compound  space group  system  theory  remark  result  experiment
indium monotelluride  R3m  -  LDA (VWN)  doubtful: the gap is so narrow that the bands may be crossed or inverted  theoretical minimum direct band gap 0.117 eV  InTe (tetragonal TlSe-type, I4/mcm): band gap = 0.4 eV (77 K, scanning tunnelling spectroscopy)
Sn3Sb2Te6  C2/m  -  GGA-PBE  -  theoretical bandgap 0.00 eV  -
ordered W0.5Mo0.5  Cmmm  (001)-plane biaxial strain: -1.5%  GGA-PBEsol  -  lattice parameter a 3.092 angstrom; b-axis length 4.379 angstrom; lattice constant c 4.507 angstrom; density 15.23 g/cm3; mean NN distance 2.680 angstrom; minimum first-shell distance around Mo 2.680 angstrom  -
RuReTa2  Fm-3m  -  vdW-DF-C09  without LO-TO splitting  highest-frequency Γ mode without LO–TO splitting 193 cm⁻¹  -
SnSi5  P3m1  +2.4% biaxial strain in (0001), no Poisson relaxation  PET-OMAD-S (machine-learned potential)  -  total energy per atom referenced to zero strain 13.85 meV atom⁻¹; mean in-plane stress (negative in compression) 3.933 GPa  -
Bi2Mg2Ca  P-3m1  uniaxial strain ε = +1% along [1-100]  PBEsol+D3  -  atomic volume 29.2 Å³ per atom  unstrained Bi2Mg2Ca (P-3m1): volume = 29.76 Å³/atom (diffraction)
silicon carbide  P63/mmc  -  PBE+D3(BJ)  -  density of states within about 0.2 eV of the Fermi energy 0.116 states/eV per atom  -
MoSeTe  -  atomically thin sheet, -0.75% equibiaxial in-plane strain  DFT-LDA  doubtful  IP 5.00 eV  -
ZrGa2-type Al2Ti  -  -  GGA-PBEsol  -  density of states within about 0.2 eV of the Fermi energy 0.442 states/eV per atom  -
InLiNa2P2  P-4m2  -  GGA-PBE  -  electron effective mass 0.08 mₑ  -
ordered Ga0.5Al0.5N  P4/mmm  -  GGA-PBE  -  theoretical bandgap 0.96 eV  -
PbSnAs2  R3m  -  PBE+D3(BJ)  -  formation energy from the elements 0.09 eV/atom  -